{"formula": "CsRb2", "sg": "Fd-3m", "case": "dilute Cu solute", "xc": "r2SCAN", "E_sol(Cu) [eV]": 1.13, "dissolution energy of copper at saturation [eV]": 1.13, "change in crystal volume on incorporating a single copper impurity [Å3]": -108.1, "ΔH_sol(saturation) − ΔH_sol(elemental reference) [eV]": 0.00}
{"formula": "Sn₃Zn₅P₆Te₂", "sg": "I4̄3m", "xc": "r2SCAN", "net spin moment [Bohr magnetons per atom]": 0.00}
{"formula": "Mo₃InO₆", "sg": "P6₃22", "xc": "r2SCAN", "computed band gap Eg [eV]": 0.00}
{"formula": "Ti₁₂Si₁₇As₇", "sg": "Amm2", "xc": "r2SCAN", "energy relative to the most stable decomposition products [meV/atom]": 36, "density of states at the Fermi energy [per eV per atom]": 0.23}
{"formula": "BeCdS₂", "sg": "I4̄2d", "xc": "r2SCAN", "compression modulus [GPa]": 77}
{"formula": "β-CuI", "sg": "P3̄m1", "xc": "r2SCAN+D4", "net spin moment [Bohr magnetons per atom]": 0.00}
{"formula": "ThSi", "sg": "I41/amd", "xc": "revTPSS", "atomic volume [Å³ per atom]": 23.8, "lab value": "ThSi (Pnma): volume = 24.08 Å³/atom (diffraction)"}
{"formula": "(001) SnOs₂Zr₃LaBaS surface", "sg": "P4/nmm", "xc": "r2SCAN", "E_vac − EF [eV]": 1.73}
{"formula": "Co₈CuLi₇C₃₂O₃₂", "sg": "P4̄3m", "xc": "HSE06", "computed band gap Eg [eV]": 5.27}
{"formula": "RuOF2", "sg": "Cmmm", "xc": "r2SCAN", "compression modulus [GPa]": 65}
{"formula": "(111̄) Al₂Cu₂Te₃Se surface", "sg": "C2", "xc": "r2SCAN+rVV10", "surface energy per unit area [J/m2]": 0.53}
{"formula": "dellaite (Ca₆Si₃O₁₃H₂)", "xc": "r2SCAN", "shallow-donor binding energy in the hydrogenic effective-mass approximation [meV]": 129.82, "effective donor Bohr radius aD [Å]": 6.1, "ε_static (point-charge screening)": 9.6}
{"formula": "Cu₃Y₃Sb₄", "sg": "I4̄3d", "xc": "r2SCAN", "net spin moment [Bohr magnetons per atom]": 0.00}
{"formula": "Mn3MoO6", "sg": "R-3", "xc": "r2SCAN+U", "compression modulus [GPa]": 135}
{"formula": "Nb₉Cs₃Sb₇", "sg": "Amm2", "xc": "r2SCAN+rVV10", "ΔEf [eV per atom]": -0.36}
{"formula": "Ho3Cu3AlSi2", "sg": "Pnma", "xc": "r2SCAN", "atomic volume [Å³ per atom]": 17.9}